{"formula": "platinum silicide", "sg": "Fm-3m", "xc": "SevenNet-l3i5 (machine-learned potential)", "volume per atom [Å³ per atom]": 16.4, "experiment": "PtSi (Pnma): volume = 14.79 Å³/atom (diffraction)"}
{"formula": "BaCaHg2O4", "sg": "P4/mmm", "xc": "MACE-MPA-0 (machine-learned potential)", "volume per atom [Å³ per atom]": 17.1}
{"formula": "Mo2SSe3", "sg": "P-3m1", "case": "-0.8% biaxial strain in the (0001) plane", "xc": "GFN1-xTB (tight binding)", "remark": "doubtful: it relaxed to a cell whose proportions differ from the given one's by over 8%", "volume per atom [Å³ per atom]": 19.4}
{"formula": "HfWGe2Si2", "sg": "C2", "xc": "PBEsol", "volume per atom [Å³ per atom]": 15.3}
{"formula": "HgCdSe2", "sg": "P3m1", "xc": "PBEsol", "volume per atom [Å³ per atom]": 28.6}
{"formula": "Cu2TlTe2", "sg": "I4/mmm", "case": "+1% biaxial strain in the (001) plane", "xc": "PBE", "volume per atom [Å³ per atom]": 25.8}
{"formula": "BaAlGeH", "sg": "P3m1", "case": "-0.75% uniaxial strain along [0001]", "xc": "PBEsol", "volume per atom [Å³ per atom]": 20.5, "experiment": "unstrained BaAlGeH (P3m1): volume = 21.32 Å³/atom (300 K, diffraction)"}
{"formula": "Ca3Al2N4", "sg": "C2/c", "case": "-1% uniaxial strain along [001]", "xc": "PET-OMat-S (machine-learned potential)", "volume per atom [Å³ per atom]": 13.5, "experiment": "unstrained Ca3Al2N4 (C2/c): volume = 13.42 Å³/atom (293 K, diffraction)"}
{"formula": "KLaHf2Se6", "sg": "P4/mmm", "case": "at 8 GPa", "xc": "PBE", "volume per atom [Å³ per atom]": 25.5}
{"formula": "copper(II) sulfide", "sg": "Fm-3m", "xc": "rSCAN", "volume per atom [Å³ per atom]": 14.4, "experiment": "CuS (P63/mmc): volume = 17.01 Å³/atom (diffraction)"}
{"formula": "GaAl5N6", "sg": "P31m", "case": "+2% biaxial strain in the (11-20) plane", "xc": "PBE", "volume per atom [Å³ per atom]": 11.1}
{"formula": "NaCuTe", "sg": "P4/nmm", "xc": "PBE", "volume per atom [Å³ per atom]": 23.2, "experiment": "volume = 22.73 Å³/atom (diffraction)"}